First-principles data

Within PET-OMat-S (machine-learned potential), Al2Cu [No. 63] is found to have a volume of 14.5 Å³/atom. Measurements on Al2Cu (I4/mcm) find a volume of 14.96 Å³/atom (diffraction).
Within PET-OMat-S (machine-learned potential), rock-salt SrSe [Fm-3m] is found to have a volume of 31.3 Å³/atom. Experiment gives SrSe (Fm-3m) a volume of 30.23 Å³/atom (diffraction).
Ge6SiC3 [No. 8] was studied in PET-OMat-S (machine-learned potential), where its volume equals 15.7 Å³/atom.
Within PET-OMat-S (machine-learned potential), Ga3Al2BAsSb5 [Cm] is found to have a volume of 26.9 Å³/atom.
ordered Hf0.5Ti0.5Si2 [No. 6] was studied in DFT-PBEsol, where its volume equals 14.9 Å³/atom.
Y2AlPbSi2 [No. 2] was studied in DFT-PBEsol, where its volume equals 21.3 Å³/atom.
ReMo3Sb2S4 [No. 6] was studied in MACE-MPA-0 (machine-learned potential), where its volume equals 19.0 Å³/atom.
LiAg3Cl4 [No. 12] was studied in DFT-PBE, where its volume equals 21.1 Å³/atom.
In2Te2S [Cm] was studied in PET-OMAD-S (machine-learned potential), where its volume equals 31.6 Å³/atom.
InScAl2O6 [No. 8] was studied in SevenNet-0 (machine-learned potential), where its volume equals 11.5 Å³/atom.
Ni2PI [No. 8] was studied in DFT-PBE, where its volume equals 18.3 Å³/atom.
Within DFT-PBEsol, zinc-blende ZrC [No. 216] is found to have a volume of 16.0 Å³/atom. In the lab, ZrC (Fm-3m) shows a volume of 12.98 Å³/atom (298 K, diffraction).
Within DFT-PBEsol, layered LiTiO2 [No. 166] is found to have a volume of 8.8 Å³/atom.
Within DFT-PBEsol, AuCo2NiSn4 [No. 10] is found to have a volume of 17.8 Å³/atom.
Pb4Hf2ZrNbO12 [No. 139] was studied in DFT-PBE, where its volume equals 14.2 Å³/atom.
Within MACE-MPA-0+D3(BJ) (machine-learned potential), KNaTaNbO6 [R3m] is found to have a volume of 12.9 Å³/atom.